First-principles data

Calculations on TiSmGe (No. 129) (elements: metals) with DFT (r2SCAN) yield a lowest antisite pair formation energy of 2.09 eV.
With r2SCAN+D4, we obtain for ULiO<sub>3</sub>F (No. 62) a cell volume per atom of 17.1 Å3/atom.
Calculations on the (111) surface of SiTe2 (I-43m) with DFT (r2SCAN) yield an E<sub>surf</sub> of 0.28 J m⁻².
Calculations on TiSiS (No. 129) with r2SCAN+rVV10 yield a formation enthalpy of -1.11 eV atom⁻¹.
Calculations on AlCo<sub>3</sub>Fe<sub>2</sub> (No. 164) with DFT (r2SCAN) yield a formation enthalpy of -0.34 eV atom⁻¹.
With hybrid DFT (HSE06), we obtain for Mg9S8Cl14 (P-1) a calculated min. direct gap of 3.34 eV.
Calculations on Hf<sub>3</sub>SmCaN<sub>5</sub> (No. 160) with DFT (r2SCAN) yield a cell volume per atom of 12.9 Å3/atom.
With HSE06, as a correction to r2SCAN+rVV10, we obtain for the (010) surface of KVN2 (Cmce) a HSE06-calculated ionization energy (IE) of 3.68 eV and an EA (HSE06, most stable surface) of 1.54 eV.
With r2SCAN+U, we obtain for MnLi<sub>6</sub>O<sub>4</sub> (No. 137) a net magnetization of 0.00 μB/atom.
Calculations on B<sub>3</sub>C<sub>26</sub>N<sub>3</sub> (No. 160) with r2SCAN+D4 yield a net magnetization of 0.00 μB/atom.
Calculations on GaSiTe (No. 186) with r2SCAN+D4 yield a theoretical density of 4.66 g/cm³ and an energy relative to competing phases of 27 meV per atom.
Calculations on Ac<sub>9</sub>BaGe<sub>2</sub>Se<sub>8</sub> (No. 129) with DFT (r2SCAN) yield a formation enthalpy of -2.00 eV atom⁻¹.
With r2SCAN, against HSE06's band edges, we obtain for Be on B's site in NaB3CN2 (Cmcm) an acceptor level above the VBM of 0.43 eV and a deepest defect energy level (above the VBM or below the CBM, whichever is closer) of 0.43 eV.
Calculations on stannite Cu2HgSiTe4 (I-42m) with HSEsol yield a cell volume per atom of 27.2 Å3/atom.
Calculations on YLuTe<sub>3</sub> (No. 160) with HSE06+D3 yield a calculated min. direct gap of 2.10 eV, a calculated fundamental gap including spin–orbit effects of 0.93 eV, a theoretical density of 6.80 g/cm³ and an energy relative to competing phases of 92 meV per atom.
Calculations on a (11-20) slab of Al<sub>4</sub>Zn<sub>2</sub>Au<sub>3</sub>Pd<sub>3</sub> (No. 164) (slab: large) with the study of adsorption in BEEF-vdW (on RPBE's structures) yield a BEEF-vdW ensemble spread of the H* binding energy of 0.08 eV, a Bayesian error estimate for the CO adsorption energy (BEEF-vdW) of 0.12 eV and a BEEF-vdW ensemble spread of the difference between the H* and CO* binding energies of 0.06 eV.
Calculations on rocksalt AmN with DFT (r2SCAN) yield a cell volume per atom of 15.7 Å3/atom.
Calculations on Cs4TiO4 (P21/c) with DFT (r2SCAN) yield a formation enthalpy of -2.22 eV atom⁻¹.
Calculations on SnCaTeO<sub>6</sub> (No. 33) with r2SCAN+rVV10 yield a cell volume per atom of 12.3 Å3/atom.
Experiment gives CoMoB (Pnma) a volume of 10.39 Å³/atom (diffraction). With r2SCAN+rVV10, we obtain for CoMoB (No. 62) a cell volume per atom of 10.0 Å3/atom.
Calculations on CaTh(PO4)2 (P21) (ion: Mn2+, site: Ca) with a hybrid's calculation of manganese's light (HSE06 ΔSCF on r2SCAN+U's structure, scaled to measurement) yield an E<sub>em</sub>(Mn²⁺) of 2.28 eV.
With r2SCAN+U, we obtain for MgLa<sub>2</sub>GeO<sub>6</sub> (No. 148) a net magnetization of 0.00 μB/atom.
Calculations on Rb2BeGeTe2Se2 (C2/c) with r2SCAN+rVV10 yield a theoretical density of 4.23 g/cm³, an energy relative to competing phases of 55 meV per atom and a cohesive energy per atom of 3.32 eV atom⁻¹.
Calculations on H<sub>i</sub> in AlYO<sub>3</sub> (No. 62) with r2SCAN, against HSE06's band edges yield an E<sub>C</sub> − E<sub>D</sub> of 2.72 eV, an acceptor level above the VBM of 4.64 eV, a deepest defect energy level (above the VBM or below the CBM, whichever is closer) of 2.72 eV and a formation energy of H_i⁺ at the VBM relative to H<sub>2</sub> gas of -1.19 eV.
Calculations on InSr<sub>3</sub>N<sub>3</sub> (No. 176) with r2SCANh yield a cell volume per atom of 20.3 Å3/atom.
With DFT (r2SCAN), we obtain for a (110) slab of Ru<sub>2</sub>Tm<sub>3</sub>La<sub>2</sub> (No. 15) an E<sub>surf</sub> of 0.99 J m⁻².
As measured, In2O3 (cubic, Ia-3) has a bulk modulus of 194.24 GPa. With r2SCAN+rVV10, we obtain for In<sub>2</sub>O<sub>3</sub> (No. 166) a bulk modulus B<sub>0</sub> of 79 GPa.
Calculations on RhCr<sub>2</sub>O<sub>6</sub> (No. 136) with DFT (r2SCAN) yield a shear modulus G of 114 GPa and an E of 297 GPa.
With DFT (r2SCAN), we obtain for V<sub>2</sub>TeO<sub>7</sub> (No. 19) a formation enthalpy of -2.03 eV atom⁻¹.
Calculations on WAlO<sub>4</sub> (No. 12) with DFT (r2SCAN) yield a calculated band gap of 1.40 eV.
With DFT (r2SCAN), we obtain for Ba4RhPd3 (P-3m1) a net magnetization of 0.00 μB/atom.
Calculations on a (100) slab of NaCl-type ZrP with DFT (r2SCAN) yield an E<sub>surf</sub> of 0.79 J m⁻².